When PrNiO3 (Pnma) is measured, the volume is 11.09 Å³/atom (diffraction). rhombohedral PrNiO3 was studied in PBEsol, where its V/N equals 10.6 Å³/atom.
TiSn (space group P63/mmc, #194) was studied in HISS, where its near-Fermi-level density of states (DOS, window half-width ≈ 0.2 eV) equals 0.235 states/eV per atom and its ⟨vF⟩ equals 5.542 10⁵ m/s.
Within LDA, NaZnP (space group P63/mmc, #194) is found to have a V/N of 18.7 Å³/atom.
Within vdW-DF-cx, MgPd5Se (space group P4/mmm, #123) (remark: doubtful: it includes the strain energy of another functional's geometry) is found to have a formation enthalpy of -0.34 eV/atom.
Within HSEsol, V3Si (space group Pm-3m) is found to have a near-Fermi-level density of states (DOS, window half-width ≈ 0.2 eV) of 0.884 states/eV per atom and a ⟨vF⟩ of 2.450 10⁵ m/s.
InAl3P2Sb2 (space group R3m, #160) was studied in PBEsol, where its frequency of the lowest Γ-point optical mode (negative values denote imaginary frequencies) equals 40.12 1/cm.
Ti2MoSn (space group Ama2, #40) was studied in HSE06, where its computed energy gap equals 0.00 eV.
La2O2ClI (space group P4mm, #99) was studied in LDA (remark: doubtful: it relaxed to a cell whose proportions differ from the given one's by over 8%), where its computed energy gap equals 3.71 eV.